Simulation summary

Compound  Symmetry  System  Functional  Result  lab value
Mg3Cd3Zn2S8  C2/m  at 1.5 GPa  HSE06@PBE  calculated smallest direct gap 1.965 eV  -
Te-I  -  +0.75% uniaxial strain along [1-100]  GGA-PBEsol  volume 32.2 Å³ per atom  unstrained Te (P3221): volume = 33.77 Å³/atom (diffraction)
tetragonal InAgO  #123  -  MACE-MPA-0 (machine-learned potential)  bulk modulus 83 GPa  -
orthorhombic Al3BSb2As2  #25  -  GGA-PBE  elastic Debye temperature 338.8 K  -
hexagonal VReS4  #187  at 2 GPa  DFT-LDA  density of states within about 0.2 eV of the Fermi level 0.863 states/eV per atom  -
orthorhombic ordered Na0.5Li0.5SbSe2  #25  +1% uniaxial strain along [001]  HSE  calculated smallest direct gap 0.549 eV  -
hexagonal ZnTe  #194  on the lattice of MnTe  DFT-LDA  density of states within about 0.2 eV of the Fermi level 0.287 states/eV per atom; mean Fermi velocity 5.049 10⁵ m/s  -
hexagonal ScN  #187  -  GGA-PBEsol  energy relative to the rocksalt structure 530.6 meV/atom  -
hexagonal ScZn2Se3F  #187  -  GGA-PBEsol  hole mass (harmonic mean over directions) 0.452 m_e  -
tetragonal AgCu11Al4  #115  +0.5% biaxial strain in the (001) plane  GGA-PBE  calculated band gap 0.00 eV  -
monoclinic K2CoI4  #11  -0.8% biaxial strain in the (001) plane  SevenNet-l3i5 (machine-learned potential)  energy relative to the unstrained cell 0.182 meV/atom; mean in-plane stress, positive in tension -0.084 GPa  -
trigonal InGa5As6  #156  -  MACE-MPA-0+D3(BJ) (machine-learned potential)  elastic constant C44 24.39 GPa; Poisson's ratio (Hill average) 0.308; Vickers hardness (empirical estimate) 4.590 GPa; longitudinal speed of sound in a polycrystal 4.550 km/s; transverse speed of sound in a polycrystal 2.397 km/s; elastic Debye temperature 277.1 K  -